DFT-PBE predicts that SiO2 (Imma) (+0.8% biaxial strain in the (100) plane) has an atomic volume of 19 Å^3/atom. Experiment gives unstrained SiO2 (P3221) a volume of 12.55 Å³/atom (diffraction).
DFT-PBEsol predicts that SiGe7 (P-43m) ((110)-plane biaxial strain: +2%) has an atomic volume of 23 Å^3/atom.
SCAN gives Hf3TiO8 (Pmm2) a computed minimum direct energy gap of 3.274 eV.
rev-vdW-DF2 gives FeO4 (C2/c) (remark: doubtful) a hole conductivity effective mass (directional harmonic mean) of 2.920 m_e.
DFT-PBEsol gives InWO3 (Pm-3m) (ε_[001] = -1.5%, uniaxial) (remark: without LO-TO splitting) an ω_max(Γ) of 550 cm⁻¹.
DFT-PBEsol predicts that ZnBi2GeO6 (R3) (in the unit cell of ZnBi2SnO6) has an average nearest-neighbor distance of 2.004 Å and an average nearest-neighbor distance at the 6-coordinate Ge site of 1.961 Å.
DFT (LDA) gives ZrMoMn2Ru4 (R-3m) a density of states N(E) averaged over approximately EF ± 0.2 eV of 0.776 states/eV per atom, a degree of spin polarisation around EF of 51.15 % and a highest spin moment of any atom of 3.187 μB.
DFT-PBE predicts that Zn2SeTe (P3m1) has a hole conductivity effective mass (directional harmonic mean) of 0.195 m_e, an isotropic shear modulus μ (Hill approximation) of 23.44 GPa, a Hill Young's modulus EH of 60.49 GPa, an elastic stiffness constant C11 of 81.07 GPa and an elastic stiffness constant C12 of 34.89 GPa.